| formula | symmetry | case | observed | functional | remark | volume [Å³/atom] |
|---|---|---|---|---|---|---|
| intermetallic Ti$_3$VMo$_4$Pd$_4$ | Amm2 | - | - | DFT-r2SCAN | - | 15 |
| thortveitite (scandium disilicate) | - | P = 5 GPa | Sc2Si2O7 (C2/m) at ambient pressure: volume 11.47 Å³/atom (diffraction) | PET-MAD-S 1.6 (machine-learned potential) | - | 11 |
| CaLaMg | I4mm | - | - | DFT-PBEsol | - | 33 |
| platinum iridium nickel germanide (PtIr$_2$NiGe$_4$) | Pm | - | - | SOGGA11 | - | 16 |
| intermetallic Co$_5$Al$_6$ | Immm | +0.8% [100] uniaxial strain | - | DFT-PBEsol | - | 12 |
| intermetallic Zr$_2$CrAg | P4/mmm | - | - | DFT-PBEsol | - | 18 |
| ordered KRu$_2$As$_{1.5}$P$_{0.5}$ | Amm2 | - | - | SevenNet-l3i5 (machine-learned potential) | - | 22 |
| tantalum tungsten titanium carbide (Ta$_3$WTi$_2$C$_6$) | P$\bar{3}$m1 | - | - | DFT-r2SCAN | - | 11 |
| intermetallic Nb$_4$Mn | I4/m | - | - | DFT-HSE06 | - | 16 |
| Sr$_2$NiTeO$_6$ | Immm | ferromagnetic alignment | Sr2NiTeO6 (C2/m): volume 12.34 Å³/atom (diffraction) | DFT-PBEsol | - | 12 |
| silver cadmium gallium sulfide (AgCd$_2$GaS$_4$) | Pmn2$_1$ | (001) plane strained biaxially by -4.5% | unstrained AgCd2GaS4 (Pmn21): volume 23.30 Å³/atom (293 K, diffraction) | DFT-PBEsol | - | 22 |
| lutetium aluminum hydride (LuAlH$_6$) | R$\bar{3}$m | P = 6 GPa | - | DFT-r2SCAN | - | 7 |
| Sr$_2$Mo$_2$CP$_2$ | C2/m | (100) plane strained biaxially by +1% | - | MACE-MPA-0 (machine-learned potential) | - | 20 |
| titanium iridium germanide (TiIrGe) | P$\bar{6}$m2 | - | - | DFT (LDA) | - | 14 |
| AlFeNi2C | P4/mmm | - | - | DFT-PBEsol | - | 10 |
| ordered Y$_2$S$_{0.5}$Te$_{2.5}$ | C2/m | - | - | HISS | - | 33 |
| ZnIn2Se4 | P-42m | - | ZnIn2Se4 (I-4): volume 26.60 Å³/atom (diffraction) | PET-OMat-S (machine-learned potential) | - | 28 |
| Rb$_2$SnClBr$_5$ | I4mm | - | - | optB88-vdW | - | 33 |
| intermetallic Ni$_4$Cu$_3$ | I4/mmm | (001) plane strained biaxially by +1.5% | - | DFT-PBEsol | - | 11 |
| Li2HgSiS3Se | Cm | - | - | DFT-r2SCAN | - | 21 |
| ordered HgS$_{0.5}$Se$_{0.5}$ | R3m | ordered R3m structure with 38% unlike-atom pairs | - | DFT-PBEsol | - | 27 |
| Hg2ZnO3 | Cmc21 | - | - | DFT-PBEsol | - | 15 |
| layered lithium chromium oxide | R$\bar{3}$m | -1.6% [0001] uniaxial strain | unstrained LiCrO2 (R-3m): volume 8.76 Å³/atom (diffraction) | DFT-r2SCAN | not the ground state | 9 |
| Mo$_2$SnS$_2$Se$_4$ | P3m1 | - | - | DFT (LDA) | - | 21 |